First-principles data

Crystal & Space group & Functional & Remark & Result & experiment \\
\hline
Ba2 Nd1 O6 Sb1 & R$\bar{3}$ & HSE & 4f levels left out & calculated least direct gap 5.81 eV & - \\
Cr2 K1 O8 Sc1 & P$\bar{3}$ & r²SCAN & - & calculated least direct gap 2.65 eV & - \\
Cs1 Sc1 Se4 Sn1 & Pmma & r2SCAN+rVV10 & - & calculated least direct gap 0.65 eV & - \\
C4 Hg1 N4 S4 Sr1 & I222 & HSE & - & calculated least direct gap 3.31 eV & - \\
Cs1 Lu1 Ra2 S4 & Cmmm & HSE & - & calculated least direct gap 3.01 eV & - \\
S2 Sn1 Tl2 & Fddd & HSE & - & calculated least direct gap 0.57 eV; calculated band gap with spin-orbit coupling 0.25 eV & - \\
Cs2 F6 Ni1 & Fm$\bar{3}$m & HSE & - & calculated least direct gap 4.71 eV & - \\
F3 Sc1 & Pnma & GGA-PBEsol & - & calculated least direct gap 5.92 eV & - \\
CsAlTe2 & I-4m2 & HSE & - & calculated least direct gap 2.17 eV & - \\
Be1 N2 W1 & R3m & HSE & - & calculated least direct gap 2.04 eV & - \\
Hg2 Se4 Si1 & I$\bar{4}$ & HSE & - & calculated least direct gap 1.73 eV; calculated band gap with spin-orbit coupling 1.60 eV & - \\
elpasolite Cs$_{2}$LiYCl$_{6}$ & Fm$\bar{3}$m & HSE & - & calculated least direct gap 6.33 eV & band gap = 7.5 eV (estimate from optical spectroscopy) \\
RbBaBi & Pnma & HSE & - & calculated least direct gap 0.70 eV; density 5.21 g/cm³; energy above competing phases 71 meV/atom & - \\
P1 S1 Se2 Tl1 & Immm & HSE & - & calculated least direct gap 1.86 eV & - \\
F5 Te1 & P1 & HSE & - & calculated least direct gap 5.58 eV & - \\
KAlSn & P-6m2 & r²SCAN & - & calculated least direct gap 0.69 eV & - \\
Ba2HgBr6 & R-3 & HSE & - & calculated least direct gap 3.14 eV & - \\
zinc-blende GeSi & F-43m & HSE & - & calculated least direct gap 2.62 eV & - \\
Au1 Na1 S1 & Cmcm & HSE & - & calculated least direct gap 3.22 eV & - \\
Ba1 I2 & R3m & HSE & - & calculated least direct gap 4.21 eV & - \\
Ga1 Nd3 O6 & Cmc2$_{1}$ & HSE & 4f levels left out & calculated least direct gap 5.45 eV & - \\
LiNbO3-type LiOsO$_{3}$ & - & r²SCAN & - & calculated least direct gap 0.88 eV & - \\
Cs1 In1 Mo2 O8 & P$\bar{3}$m1 & HSE & - & calculated least direct gap 5.75 eV & - \\
Cu1 Sb1 Te2 & P6$_{3}$mc & HSE & - & calculated least direct gap 0.84 eV; density 6.44 g/cm³; energy above competing phases 20 meV/atom & - \\